DFT-r2SCAN gives MnGa4 in Im-3m (+1.2% biaxial strain in the (001) plane) a maximum atom-resolved spin moment of 1.984 μ_B and a half-trace of the in-plane stress tensor (compression negative) of 2.147 GPa. Measurements on unstrained MnGa4 (cubic PtHg4 type, Im-3m) find an ordered moment of 0.8 μB (for Mn, 1.5 K, neutron powder diffraction). rev-vdW-DF2 predicts that Sn2FeNbO6 in Pmm2, orthorhombic has a maximum atom-resolved spin moment of 3.879 μ_B.